{"compound": "In2BiSe", "space_group": "Imma", "method": "PET-OMat-S (machine-learned potential)", "atomic volume [Å3/atom]": 29}
{"compound": "Na3PuO4", "space_group": "Fmmm", "system": "(001) in-plane biaxial strain of +1.2%", "method": "PET-OMat-S (machine-learned potential)", "atomic volume [Å3/atom]": 14, "observed": "unstrained Na3PuO4 (Fmmm): volume 13.32 Å³/atom (298 K, diffraction)"}
{"compound": "Ge2STe3", "space_group": "P-3m1", "method": "rev-vdW-DF2", "DOS within ~0.4 eV of E_F [states/eV per atom]": 0.542}
{"compound": "Sn4SiCGe4", "space_group": "P1", "system": "at 1 GPa", "method": "r2SCAN", "maximum first-shell bond length around carbon [Å]": 1.893, "change in cell volume [%]": -1.364}